DFT results

According to DFT (PBEsol), NiGe (No. 129) has a volume of 12.8 Å³/atom. Experiment gives NiGe (Pnma) a volume of 13.40 Å³/atom (diffraction).
According to r2SCAN meta-GGA, Al2Ni5Fe (No. 123) has a volume of 11.2 Å³/atom.
According to r2SCANh, LiNbO3-type ZnSnO3 (R3c) has a volume of 11.1 Å³/atom.
At the r2SCAN meta-GGA level, Ti3V3Ge5 (C2/m) shows a volume of 14.8 Å³/atom.
According to revTPSS, Ag17Cu23 (No. 1) has a volume of 13.7 Å³/atom.
According to r2SCAN meta-GGA, Cu2TiGa (Fm-3m) has a volume of 13.2 Å³/atom.
At the HSE06 hybrid DFT level, Ag2ZrTeO6 (R-3) shows a volume of 12.3 Å³/atom.
According to r2SCAN meta-GGA, La3ScO6 (Ia-3) (no spin) has a volume of 16.6 Å³/atom.